Simulation summary

BaPbZr2O6 in P4/mmm by revPBE → V/N 15.2 Å³ per atom
cubic ZnS by MS2 → V/N 19.6 Å³ per atom; vs experiment: volume 20.51 Å³/atom (diffraction)
Ga5As4Sb in R3m, uniaxial strain ∥ [0001]: +2.4% by PET-OMat-S (machine-learned potential) → V/N 25.4 Å³ per atom
Ni2GeSi in Pmn2_1 by PBEsol → V/N 12.5 Å³ per atom
VPtNi in Imm2, uniaxial strain ∥ [100]: -2% by PBE → V/N 13.1 Å³ per atom
Ta3MoO6 in R3 by r2SCAN → V/N 11.3 Å³ per atom
PtIrGeSi in Pmn2_1 by PBE → V/N 15.6 Å³ per atom
LaSbAl2O6 in R32 by CHGNet 0.3.0 (machine-learned potential) → V/N 11.0 Å³ per atom